Computed values

cubic ScMnNi4 (space group F-43m) was studied in LDA (VWN), where its net moment equals 0.87 μB/atom. orthorhombic CoPtCu (space group Imm2) was studied in PBEsol+SOC, where its net moment equals 0.70 μB/atom. Within HSE06, Y2TiNbGe2 (space group P-4m2) (on the lattice of Sc2TiNbGe2) is found to have a net moment of 0.06 μB/atom. Within PBEsol, monoclinic Fe2CoGe (space group C2/m) (remark: doubtful: it relaxed to a cell whose proportions differ from the given one's by over 8%) is found to have a net moment of 1.27 μB/atom. Measurements on Fe2CoGe (F-43m) find a saturation moment per atom of 1.25 μB (polycrystal, 5 K, SQUID magnetometry at 5 T). Within LDA+U, PbInFeF6 (space group P3m1) is found to have a net moment of 0.56 μB/atom. Sc2TiGaO (space group P4/mmm) was studied in TM, where its net moment equals 0.10 μB/atom. tetragonal AuFe2Zn (space group P4/mmm) was studied in revTPSS, where its net moment equals 1.31 μB/atom. Within PBEsol, MgTaCo2 (space group P4/mmm) is found to have a net moment of 0.16 μB/atom. Within LDA, MnZn3Te4 (space group P-42m) (+1.6% biaxial strain in the (110) plane, other dimensions held) is found to have a net moment of 0.00 μB/atom. Within PBEsol, tetragonal LaTi2In3 (space group P4/mmm) (same cell size and shape as LaSc2In3) is found to have a net moment of 0.20 μB/atom. Within LDA+U, rhombohedral CaCrF6 (space group R-3) is found to have a net moment of 0.25 μB/atom. Within r2SCAN, tetragonal Ba2Fe2OSe2F2 (space group I4/mmm) is found to have a net moment of 0.89 μB/atom. Within r2SCAN, tetragonal Ru2TiCN2 (space group I4/mmm) (same cell size and shape as Hf2TiCN2) is found to have a net moment of 0.45 μB/atom. Within HSE06, rhombohedral NaCeS2 (space group R-3m) is found to have a net moment of 0.25 μB/atom. trigonal ZrVI6 (space group P-31m) (at a pressure of 2 GPa) was studied in rVV10 (remark: not the ground state), where its net moment equals 0.33 μB/atom. Within r²SCAN+rVV10, monoclinic ZrV2S2Se4 (space group C2/m) is found to have a net moment of 0.24 μB/atom.